IrPtGeSi [P2_1/m, #11]
functional: PET-OMat-S (machine-learned potential)
atomic volume: 15.7 A^3/atom

1T-tin diselenide [P-3m1, #164]
functional: MACE-MPA-0+D3(BJ) (machine-learned potential)
atomic volume: 25.8 A^3/atom
experiment: volume = 25.73 Å³/atom (diffraction)

SiGe4C3 [P-43m]
functional: SCAN
atomic volume: 14.3 A^3/atom

CrGeTe2 [P-3m1, #164]
functional: PET-OMat-S (machine-learned potential)
atomic volume: 25.8 A^3/atom

Ga4SbAs3 [P-43m, #215]
functional: SevenNet-0 (machine-learned potential)
atomic volume: 25.2 A^3/atom

Ga3AlO6 [R3]
functional: DFT-PBE
atomic volume: 9.7 A^3/atom

epsilon-iron monosilicide
functional: DFT-r2SCAN
atomic volume: 10.7 A^3/atom

L11 PtPd
functional: DFT-PBEsol
atomic volume: 14.7 A^3/atom

Cd4TeSe2S [P-42m, #111]
functional: SevenNet-l3i5 (machine-learned potential)
atomic volume: 30.4 A^3/atom

Li4ZrPbO6 [C2, #5]
functional: AM05
atomic volume: 10.4 A^3/atom

rhombohedral germanium telluride
functional: RPBE
atomic volume: 31.0 A^3/atom
experiment: GeTe (Fm-3m): volume = 27.27 Å³/atom (diffraction)

h-ScN [P63/mmc]
functional: DFT-PBE
atomic volume: 13.6 A^3/atom
experiment: ScN (Fm-3m): volume = 10.94 Å³/atom (diffraction)

MnSb4 [C2/m]
functional: PET-OMat-S (machine-learned potential)
atomic volume: 26.9 A^3/atom

SnSi2Ge3 [P3m1, #156]
functional: PET-OMAD-S (machine-learned potential)
atomic volume: 23.6 A^3/atom

Ta4Si3C [Pm-3m, #221]
functional: DFT-PBE
atomic volume: 15.6 A^3/atom

anatase-type zirconia [I4_1/amd, #141]
functional: MACE-MPA-0 (machine-learned potential)
atomic volume: 15.0 A^3/atom
experiment: ZrO2 (P21/c): volume = 11.88 Å³/atom (diffraction)

WMo3O12 [Cm]
functional: DFT (LDA)
atomic volume: 11.9 A^3/atom

cubic CsPbBr3 [Pm-3m]
functional: PET-OMAD-S+D3(BJ) (machine-learned potential)
atomic volume: 38.9 A^3/atom
experiment: volume = 40.45 Å³/atom (diffraction)

Au [Fm-3m]
functional: DFT-r2SCAN
atomic volume: 17.6 A^3/atom
experiment: volume = 16.96 Å³/atom (diffraction)

SnSSe [P2_1/m, #11]
functional: PET-OMAD-S+D3(BJ) (machine-learned potential)
atomic volume: 22.4 A^3/atom

WP2 (tungsten diphosphide) [P-6m2, #187]
functional: DFT-r2SCAN
atomic volume: 16.5 A^3/atom
experiment: WP2 (Cmc21): volume = 14.64 Å³/atom (diffraction)

InPb3Al8 [P-3m1, #164]
functional: DFT-PBE
atomic volume: 22.3 A^3/atom

Cs2CdCl2F2 [I4/mmm, #139]
functional: SevenNet-l3i5 (machine-learned potential)
atomic volume: 30.9 A^3/atom

HgSb4 [P21/c]
functional: PET-OMAD-S (machine-learned potential)
atomic volume: 30.8 A^3/atom